Computed values

PET-MAD-S 1.6 (machine-learned potential) run on GeSi2 (space group Cm) finished: heat of formation = 0.00 eV per atom
GW (G0W0 from PBE) run on cubic perovskite strontium titanate, under biaxial strain of +2.4% in the (110) plane finished: calculated Eg (direct) = 3.365 eV [experiment: unstrained SrTiO3 (cubic perovskite, Pm-3m): smallest direct gap = 3.77 eV (single crystal, 300 K, spectroscopic ellipsometry)]
GGA-PBEsol run on Co₃FeNb₂ (space group P6₃/mmc, #194) finished: average volume per atom = 12.3 Å³ per atom
GGA-PBE run on AgHg (space group P213) finished: average volume per atom = 21.1 Å³ per atom